First-principles data

[r2SCAN with independent particles and HSE06's gap, at long wavelengths] rock-salt CaS, on the r2SCAN structure: refractive index = 2.12, birefringence Δn = 0.000
[r2SCAN+U with independent particles and r2SCAN+U's gap, at long wavelengths] BaMnO3 (P63mc), on the r2SCAN+U structure: refractive index = 2.30, birefringence Δn = 0.286
[HSE06] trirutile CoTa2O6, on the r2SCAN+D4 structure (remark: on the structure from r²SCAN+D4, of the electrons alone, at long wavelengths): refractive index = 2.20, birefringence Δn = 0.0798
[LDA] Ag2Mo2O7 (P-1) (remark: of the electrons alone, at long wavelengths): refractive index = 2.71, birefringence Δn = 0.361
[HSE06] alpha-Al2O3, on the r2SCAN structure (remark: on the structure from r²SCAN, of the electrons alone, at long wavelengths): refractive index = 1.75, birefringence Δn = 0.00713 [lab value: refractive index = 1.76 (corundum, average value), size of the birefringence = 0.008 (sapphire, single crystal, at 1053 nm)]
[r2SCAN] SrGeO3 (Pm-3m) (remark: of the electrons alone, at long wavelengths): refractive index = 2.07, birefringence Δn = 0.000
[r2SCAN+D3] LiF (Fm-3m) (remark: of the electrons alone, at long wavelengths): refractive index = 1.41, birefringence Δn = 0.000 [lab value: refractive index = 1.394]
[r2SCAN+rVV10 with independent particles and HSE06's gap, at 589 nm] CsCl-type TlBr, on the r2SCAN+rVV10 structure: refractive index = 2.58, birefringence Δn = 0.000 [lab value: refractive index = 2.338 (at 9980 nm, 318 K)]
[HSE06+D3] monoclinic double perovskite Sr2InNbO6 (remark: of the electrons alone, at long wavelengths): refractive index = 2.02, birefringence Δn = 0.00864
[revPBE+D3] rutile MgF2 (P42/mnm) (remark: of the electrons alone, at long wavelengths): refractive index = 1.41, birefringence Δn = 0.0138 [lab value: refractive index = 1.34 (polycrystal, at 5000 nm, pressed), size of the birefringence = 0.012 (single crystal, green light, optically positive)]
[PBE0] beta-CdP2 (P43212) (remark: of the electrons alone, at long wavelengths): refractive index = 2.82, birefringence Δn = 0.0920 [lab value: refractive index = 3.422 (single crystal, at 632.8 nm, in the basal plane, 293 K)]
[HSE06+D3] monoclinic SmPO4 (remark: of the electrons alone, at long wavelengths): refractive index = 1.79, birefringence Δn = 0.0605
[HSE06] BiCu3O2(SeO3)2Cl francisite, on the r2SCAN+rVV10 structure (remark: on the structure from r²SCAN+rVV10, of the electrons alone, at long wavelengths): refractive index = 1.99, birefringence Δn = 0.0897
[r2SCAN] Li2B4O7 (I41cd), on the r2SCAN+D4 structure (remark: of the electrons alone, at long wavelengths): refractive index = 1.59, birefringence Δn = 0.0537 [lab value: refractive index = 1.5556 (single crystal, at 546.07 nm, along c, 298 K), size of the birefringence = 0.055 (at 1014 nm)]
[PBE0] Ba(N3)2 (P21/m) (remark: of the electrons alone, at long wavelengths): refractive index = 1.68, birefringence Δn = 0.307
[r2SCAN+D3] B2 TlCl (remark: D3 may have made this false; of the electrons alone, at long wavelengths): refractive index = 2.25, birefringence Δn = 0.000 [lab value: refractive index = 2.198 (cubic, at 750 nm)]